DFT results

titanium vanadium aluminum carbide (Ti₂VAlC₂) in P3m1
functional: rMS-RPBEl
remark: doubtful: it includes the strain energy of another functional's geometry
enthalpy of formation: -0.74 eV per atom

α-Zn2V2O7 in C2/c
functional: GGA-PBEsol
static dielectric constant ε0: 9.9
expt.: static permittivity = 9.67 (polycrystal, microwave dielectric measurement)

calcium sulfide (CaS₃) in Aea2, -2.25% (001) biaxial strain, out-of-plane dimension fixed
functional: r2SCAN meta-GGA
remark: without LO-TO splitting
top zone-centre optical mode: 499 1/cm

niobium vanadium nitride (NbVN₂) in Pmc2₁
functional: r2SCAN meta-GGA
atomic volume: 9.7 Å3/atom

ruthenium germanide (RuGe₂) in C2/m
functional: r2SCAN meta-GGA
remark: without LO-TO splitting
top zone-centre optical mode: 331 1/cm

Co6Zn3Si2Ge in Cmmm, +2% biaxial strain in the (001) plane
functional: r2SCAN meta-GGA
atomic volume: 11.2 Å3/atom

cobalt bromide (CoBr₃) in C2/m
functional: r²SCAN+rVV10
⟨d⟩ from the Co site to its 6 NNs: 2.390 Å

LiCuHgSnS₄ in I4̄
functional: HSE06 hybrid DFT
calculated Eg: 1.48 eV